Crystal & Symmetry & Case & Method & Result & measured \\
\hline
BaLaLuReSiO₃ & P4/nmm, No. 129 & - & r2SCAN & total magnetic moment per atom 0.00 Bohr magnetons per atom & - \\
iron gallium boride Fe₂GaB₂ & I4₁/amd, No. 141 & (110) facet & r2SCAN & E_vac − E_F 4.58 eV & - \\
sodium gallium selenide NaGaSe₂ & I-42d, No. 122 & - & DD-RSH-CAM with spin-orbit coupling & calculated bandgap 3.56 eV & - \\
SrTa₂O₆ (strontium metatantalate) & Imma, No. 74 & - & r2SCAN & volume per atom 15.9 Å³ per atom & SrTa2O6 (Pnma): volume = 13.12 Å³/atom (diffraction) \\
Lu3BiS6 & Ia-3 & - & r2SCAN & calculated bandgap 2.11 eV & - \\
NaCuO₂ (sodium cuprate(III)) & C2/m, No. 12 & - & r2SCAN+U+rVV10 & bulk modulus K 84 GPa & - \\
strontium nickel iridium oxide Sr₂NiIrO₆ & Pmn2₁, No. 31 & - & r2SCAN+U & total magnetic moment per atom 0.00 Bohr magnetons per atom & - \\
thallium lanthanum oxide TlLaO₃ & P3m1, No. 156 & - & HSE06 & calculated bandgap 1.50 eV & - \\
CuHg₂Te₂I & Cmc2₁, No. 36 & - & r2SCAN+rVV10 & bulk modulus K 35 GPa & - \\
ScSbS3 & Pnma & neutral Sc vacancy, Sc-rich & r2SCAN & defect formation energy 7.73 eV & - \\
Cs4NbSbS3 & R3m & - & r2SCAN+rVV10 & volume per atom 40.1 Å³ per atom & - \\
tetradymite-type Bi₂TeSe₂ & - & neutral Te monovacancy (V(Te)), Te-rich limit & r2SCAN+D4 & defect formation energy 2.12 eV & - \\
magnesium iron germanide MgFe₆Ge₆ & P6/mmm, No. 191 & (0001) facet & r2SCAN & E_vac − E_F 5.06 eV & - \\
Mg₃Ni₂Al intermetallic & Fd-3m, No. 227 & - & r2SCAN & volume per atom 15.6 Å³ per atom & - \\
Li₂TlMgSbSe₄ & R3m, No. 160 & - & G0W0 with spin-orbit coupling & calculated bandgap 1.13 eV & - \\
spinel ZnFe2O4 & Fd-3m & ion: O, by: vacancy, directions: 1 & r2SCAN+U (on a learned potential's structures, which DFT didn't relax again where its forces were small, with any size correction from that potential's own relaxations) & activation energy for oxygen migration by the vacancy mechanism along the most favourable path 1.14 eV & - \\
KY₂Au₄ intermetallic & I4/mmm, No. 139 & (001) facet & r2SCAN & surface energy σ 0.39 J/m2 & - \\
SnSe₂ (stannic selenide) & P-1, No. 2 & (001) facet & r2SCAN+rVV10 & surface energy σ 0.26 J/m2 & - \\
Zr6Ga2C & P21/c & (001) surface & r2SCAN & surface energy σ 1.85 J/m2 & - \\
lithium silver indium sulfide LiAgIn₂S₄ & I-42m, No. 121 & - & r2SCAN+rVV10 & calculated bandgap 1.48 eV & - \\
Sc6Al4B9 & P3m1 & - & r2SCAN & volume per atom 12.3 Å³ per atom & - \\
magnesium scandium oxide MgSc₂O₄ & Fd-3m, No. 227 & - & r2SCAN & total magnetic moment per atom 0.00 Bohr magnetons per atom & - \\
Ta5MoTe4 & Cmmm & - & r2SCAN & r2SCAN resistivity of a square wire of width 8 nm at 300 K 50.2 μΩ cm & - \\
iron tin selenide Fe₈SnSe₁₈ & C2/c, No. 15 & - & PBEsol & volume per atom 16.9 Å³ per atom & - \\